Computed values

r2SCAN+DMFT at 600 K with a fixed double counting, paramagnetic run on ordered Ta0.125Nb0.875Mn2Sn [F-43m] finished: DMFT spectral gap in the paramagnetic state = 0.0 eV, maximum DMFT instantaneous local moment √⟨m_z²⟩ = 2.53 Bohr magnetons, largest long-lived local moment along one axis in paramagnetic DMFT = 1.64 Bohr magnetons
r2SCAN+DMFT at 600 K with a fixed double counting, paramagnetic run on CoCrSi [Pnma], double counting: fixed, bands: r2scan, kelvin: 600 finished: DMFT spectral gap in the paramagnetic state = 0.0 eV
r2SCAN+DMFT at 600 K with a fixed double counting, paramagnetic run on Co8Pd [I4/mmm], double counting: fixed, bands: r2scan, kelvin: 600 finished: DMFT spectral gap in the paramagnetic state = 0.0 eV, largest long-lived local moment along one axis in paramagnetic DMFT = 0.68 Bohr magnetons, maximum DMFT instantaneous local moment √⟨m_z²⟩ = 1.58 Bohr magnetons
PBEsol+DMFT at 300 K with a fixed double counting, paramagnetic run on V2Hf3C2 [I4/mmm], double counting: fixed, bands: pbesol, kelvin: 300 finished: DMFT spectral gap in the paramagnetic state = 0.0 eV, DMFT quasiparticle mass enhancement m*/mb = 1.64, DMFT-calculated electronic heat capacity coefficient per f.u. = 32.4 mJ/(mol K²), largest long-lived local moment along one axis in paramagnetic DMFT = 0.55 Bohr magnetons, maximum DMFT instantaneous local moment √⟨m_z²⟩ = 2.04 Bohr magnetons
r2SCAN+DMFT at 600 K with a fixed double counting, paramagnetic run on MoMn2Si [Fm-3m], double counting: fixed, bands: r2scan, kelvin: 600 finished: DMFT spectral gap in the paramagnetic state = 0.0 eV, DMFT quasiparticle mass enhancement m*/mb = 1.23, DMFT-calculated electronic heat capacity coefficient per f.u. = 4.4 mJ/(mol K²), largest long-lived local moment along one axis in paramagnetic DMFT = 0.12 Bohr magnetons, maximum DMFT instantaneous local moment √⟨m_z²⟩ = 1.74 Bohr magnetons
PBEsol+DMFT at 600 K, paramagnetic run on diiron nitride [Pbcn], double counting: following, bands: pbesol, kelvin: 600 finished: DMFT spectral gap in the paramagnetic state = 0.0 eV, DMFT quasiparticle mass enhancement m*/mb = 2.30, DMFT-calculated electronic heat capacity coefficient per f.u. = 28.8 mJ/(mol K²), largest long-lived local moment along one axis in paramagnetic DMFT = 0.94 Bohr magnetons, maximum DMFT instantaneous local moment √⟨m_z²⟩ = 2.04 Bohr magnetons
PBEsol+DMFT at 300 K with a fixed double counting, paramagnetic run on GaMn4V3 [Im-3m], double counting: fixed, bands: pbesol, kelvin: 300 finished: DMFT spectral gap in the paramagnetic state = 0.0 eV, DMFT quasiparticle mass enhancement m*/mb = 2.27, DMFT-calculated electronic heat capacity coefficient per f.u. = 70.5 mJ/(mol K²), largest long-lived local moment along one axis in paramagnetic DMFT = 0.68 Bohr magnetons, maximum DMFT instantaneous local moment √⟨m_z²⟩ = 2.21 Bohr magnetons
r2SCAN+DMFT at 600 K with a fixed double counting, paramagnetic run on Mn4MoC2 [Cmcm] finished: DMFT spectral gap in the paramagnetic state = 0.0 eV, instantaneous local moment from dynamical mean-field theory = 3.8 Bohr magnetons, local magnetic moment at long times in dynamical mean-field theory = 3.66 Bohr magnetons
PBEsol+DMFT at 600 K with a fixed double counting, paramagnetic run on Ga2Mn3Si4 [Cmcm], double counting: fixed, bands: pbesol, kelvin: 600 finished: DMFT spectral gap in the paramagnetic state = 0.0 eV, DMFT quasiparticle mass enhancement m*/mb = 1.77, DMFT-calculated electronic heat capacity coefficient per f.u. = 17.5 mJ/(mol K²), largest long-lived local moment along one axis in paramagnetic DMFT = 0.48 Bohr magnetons, maximum DMFT instantaneous local moment √⟨m_z²⟩ = 1.90 Bohr magnetons
PBEsol+DMFT at 600 K with a fixed double counting, paramagnetic run on Fe4Nb4Ge3Si4 [I4/mmm], double counting: fixed, kelvin: 600 finished: DMFT spectral gap in the paramagnetic state = 0.0 eV, DMFT quasiparticle mass enhancement m*/mb = 1.60, DMFT-calculated electronic heat capacity coefficient per f.u. = 57.0 mJ/(mol K²), largest long-lived local moment along one axis in paramagnetic DMFT = 0.60 Bohr magnetons, maximum DMFT instantaneous local moment √⟨m_z²⟩ = 1.77 Bohr magnetons
PBEsol+DMFT at 600 K with a fixed double counting, paramagnetic run on Al7TiLi8Si8 [F-43m], double counting: fixed, bands: pbesol, kelvin: 600 finished: DMFT spectral gap in the paramagnetic state = 0.0 eV, DMFT quasiparticle mass enhancement m*/mb = 1.62, DMFT-calculated electronic heat capacity coefficient per f.u. = 40.6 mJ/(mol K²), largest long-lived local moment along one axis in paramagnetic DMFT = 0.84 Bohr magnetons, maximum DMFT instantaneous local moment √⟨m_z²⟩ = 1.76 Bohr magnetons
PBEsol+DMFT at 600 K with a fixed double counting, paramagnetic run on Pd3S2 [R32] finished: DMFT spectral gap in the paramagnetic state = 0.0 eV, DMFT quasiparticle mass enhancement m*/mb = 1.10, DMFT-calculated electronic heat capacity coefficient per f.u. = 4.9 mJ/(mol K²), maximum DMFT instantaneous local moment √⟨m_z²⟩ = 0.86 Bohr magnetons, largest long-lived local moment along one axis in paramagnetic DMFT = 0.04 Bohr magnetons
PBEsol+DMFT at 600 K with a fixed double counting, paramagnetic run on NiTaCu2S4 [P-42m], double counting: fixed, bands: pbesol, kelvin: 600 finished: DMFT spectral gap in the paramagnetic state = 0.7 eV, largest long-lived local moment along one axis in paramagnetic DMFT = 0.90 Bohr magnetons, maximum DMFT instantaneous local moment √⟨m_z²⟩ = 1.08 Bohr magnetons
r2SCAN+DMFT at 600 K with a fixed double counting, paramagnetic run on Nb2S3 [P21/m] finished: DMFT spectral gap in the paramagnetic state = 0.0 eV, DMFT quasiparticle mass enhancement m*/mb = 1.13, DMFT-calculated electronic heat capacity coefficient per f.u. = 6.7 mJ/(mol K²), maximum DMFT instantaneous local moment √⟨m_z²⟩ = 1.67 Bohr magnetons, largest long-lived local moment along one axis in paramagnetic DMFT = 0.16 Bohr magnetons
r2SCAN+DMFT at 600 K with a fixed double counting, paramagnetic run on Pd8Si [I4/mmm] finished: DMFT spectral gap in the paramagnetic state = 0.0 eV, DMFT quasiparticle mass enhancement m*/mb = 1.09, DMFT-calculated electronic heat capacity coefficient per f.u. = 16.7 mJ/(mol K²), maximum DMFT instantaneous local moment √⟨m_z²⟩ = 0.66 Bohr magnetons, largest long-lived local moment along one axis in paramagnetic DMFT = 0.05 Bohr magnetons
r2SCAN+DMFT at 600 K with a fixed double counting, paramagnetic run on Pd5Ni2Sb [I4/mmm], double counting: fixed, bands: r2scan, kelvin: 600 finished: DMFT spectral gap in the paramagnetic state = 0.0 eV, largest long-lived local moment along one axis in paramagnetic DMFT = 0.60 Bohr magnetons, maximum DMFT instantaneous local moment √⟨m_z²⟩ = 1.04 Bohr magnetons
PBEsol+DMFT at 600 K with a fixed double counting, paramagnetic run on GaMn4V2Nb [I4/mmm], double counting: fixed, kelvin: 600 finished: DMFT spectral gap in the paramagnetic state = 0.0 eV, DMFT quasiparticle mass enhancement m*/mb = 2.00, DMFT-calculated electronic heat capacity coefficient per f.u. = 62.7 mJ/(mol K²), largest long-lived local moment along one axis in paramagnetic DMFT = 0.80 Bohr magnetons, maximum DMFT instantaneous local moment √⟨m_z²⟩ = 2.18 Bohr magnetons
r2SCAN+DMFT at 600 K with a fixed double counting, paramagnetic run on Fe4KSb12 skutterudite, double counting: fixed, bands: r2scan, kelvin: 600 finished: DMFT spectral gap in the paramagnetic state = 0.0 eV, largest long-lived local moment along one axis in paramagnetic DMFT = 0.80 Bohr magnetons, maximum DMFT instantaneous local moment √⟨m_z²⟩ = 1.76 Bohr magnetons
r2SCAN+DMFT at 600 K with a fixed double counting, paramagnetic run on Al11Ni12Si [P4/mmm] finished: DMFT spectral gap in the paramagnetic state = 0.0 eV, DMFT quasiparticle mass enhancement m*/mb = 1.15, DMFT-calculated electronic heat capacity coefficient per f.u. = 24.2 mJ/(mol K²), maximum DMFT instantaneous local moment √⟨m_z²⟩ = 0.90 Bohr magnetons, largest long-lived local moment along one axis in paramagnetic DMFT = 0.04 Bohr magnetons
r2SCAN+DMFT at 600 K, paramagnetic run on layered TiLiO2 [R-3m], double counting: following, kelvin: 600 finished: DMFT spectral gap in the paramagnetic state = 0.0 eV, largest long-lived local moment along one axis in paramagnetic DMFT = 0.32 Bohr magnetons, maximum DMFT instantaneous local moment √⟨m_z²⟩ = 1.34 Bohr magnetons
PBEsol+DMFT at 600 K with a fixed double counting, paramagnetic run on Nb4TiS8 [P6_3/mmc], double counting: fixed, bands: pbesol, kelvin: 600 finished: DMFT spectral gap in the paramagnetic state = 0.0 eV, DMFT quasiparticle mass enhancement m*/mb = 1.59, DMFT-calculated electronic heat capacity coefficient per f.u. = 17.2 mJ/(mol K²), largest long-lived local moment along one axis in paramagnetic DMFT = 0.56 Bohr magnetons, maximum DMFT instantaneous local moment √⟨m_z²⟩ = 1.67 Bohr magnetons
PBEsol+DMFT at 600 K with a fixed double counting, paramagnetic run on PdVSi [Pnma], double counting: fixed, bands: pbesol, kelvin: 600 finished: DMFT spectral gap in the paramagnetic state = 0.0 eV, DMFT quasiparticle mass enhancement m*/mb = 2.06, DMFT-calculated electronic heat capacity coefficient per f.u. = 13.7 mJ/(mol K²), largest long-lived local moment along one axis in paramagnetic DMFT = 1.07 Bohr magnetons, maximum DMFT instantaneous local moment √⟨m_z²⟩ = 2.22 Bohr magnetons
r2SCAN+DMFT at 600 K with a fixed double counting, paramagnetic run on V2LiC21S4 [P1], double counting: fixed, bands: r2scan, kelvin: 600 finished: DMFT spectral gap in the paramagnetic state = 0.0 eV
r2SCAN+DMFT at 600 K with a fixed double counting, paramagnetic run on iron ditelluride [P-3m1], double counting: fixed, bands: r2scan, kelvin: 600 finished: DMFT spectral gap in the paramagnetic state = 0.0 eV, largest long-lived local moment along one axis in paramagnetic DMFT = 0.87 Bohr magnetons, maximum DMFT instantaneous local moment √⟨m_z²⟩ = 1.81 Bohr magnetons; vs measured: FeTe2 (Pnnm): band gap 0.92 eV (thermal gap)
PBEsol+DMFT at 600 K with a fixed double counting, paramagnetic run on Zr4V3CrAs4 [Pm], double counting: fixed, bands: pbesol, kelvin: 600 finished: DMFT spectral gap in the paramagnetic state = 0.0 eV, DMFT quasiparticle mass enhancement m*/mb = 1.45, DMFT-calculated electronic heat capacity coefficient per f.u. = 29.3 mJ/(mol K²), largest long-lived local moment along one axis in paramagnetic DMFT = 0.89 Bohr magnetons, maximum DMFT instantaneous local moment √⟨m_z²⟩ = 2.20 Bohr magnetons
r2SCAN+DMFT at 600 K, paramagnetic run on NiCuO3 [Cmmm], double counting: following, bands: r2scan, kelvin: 600 finished: DMFT spectral gap in the paramagnetic state = 0.0 eV, largest long-lived local moment along one axis in paramagnetic DMFT = 0.79 Bohr magnetons, maximum DMFT instantaneous local moment √⟨m_z²⟩ = 1.21 Bohr magnetons
r2SCAN+DMFT at 600 K with a fixed double counting, paramagnetic run on Sn2Fe4TaTi [P4/mmm], double counting: fixed, bands: r2scan, kelvin: 600 finished: DMFT spectral gap in the paramagnetic state = 0.0 eV, largest long-lived local moment along one axis in paramagnetic DMFT = 0.58 Bohr magnetons, maximum DMFT instantaneous local moment √⟨m_z²⟩ = 1.75 Bohr magnetons
PBEsol+DMFT at 600 K with a fixed double counting, paramagnetic run on Sc2Fe2Ba3As2O5 [I4/mmm], double counting: fixed, bands: pbesol, kelvin: 600 finished: DMFT spectral gap in the paramagnetic state = 0.0 eV, largest long-lived local moment along one axis in paramagnetic DMFT = 1.97 Bohr magnetons, maximum DMFT instantaneous local moment √⟨m_z²⟩ = 2.47 Bohr magnetons
PBEsol+DMFT at 600 K with a fixed double counting, paramagnetic run on NbV2C2Se2 [P-3m1], double counting: fixed, bands: pbesol, kelvin: 600 finished: DMFT spectral gap in the paramagnetic state = 0.0 eV, DMFT quasiparticle mass enhancement m*/mb = 1.24, DMFT-calculated electronic heat capacity coefficient per f.u. = 12.8 mJ/(mol K²), largest long-lived local moment along one axis in paramagnetic DMFT = 0.21 Bohr magnetons, maximum DMFT instantaneous local moment √⟨m_z²⟩ = 1.78 Bohr magnetons
PBEsol+DMFT at 600 K with a fixed double counting, paramagnetic run on Mn3Si [Pm-3n], double counting: fixed, bands: pbesol, kelvin: 600 finished: DMFT spectral gap in the paramagnetic state = 0.0 eV, local magnetic moment at long times in dynamical mean-field theory = 2.01 Bohr magnetons, instantaneous local moment from dynamical mean-field theory = 2.73 Bohr magnetons; vs measured: Mn3Si (Fm-3m): band gap 0 eV (a metal, no gap)
r2SCAN+DMFT at 600 K with U = 11 eV, paramagnetic run on AlNiO2 [P2_1/m], u: 11.0, double counting: following, bands: r2scan, kelvin: 600 finished: DMFT spectral gap in the paramagnetic state = 0.0 eV, largest long-lived local moment along one axis in paramagnetic DMFT = 0.62 Bohr magnetons, maximum DMFT instantaneous local moment √⟨m_z²⟩ = 1.01 Bohr magnetons
r2SCAN+DMFT at 600 K with a fixed double counting, paramagnetic run on Ti4GeN2 [Cmcm] finished: DMFT spectral gap in the paramagnetic state = 0.0 eV, DMFT quasiparticle mass enhancement m*/mb = 1.17, DMFT-calculated electronic heat capacity coefficient per f.u. = 8.5 mJ/(mol K²), maximum DMFT instantaneous local moment √⟨m_z²⟩ = 1.53 Bohr magnetons, largest long-lived local moment along one axis in paramagnetic DMFT = 0.13 Bohr magnetons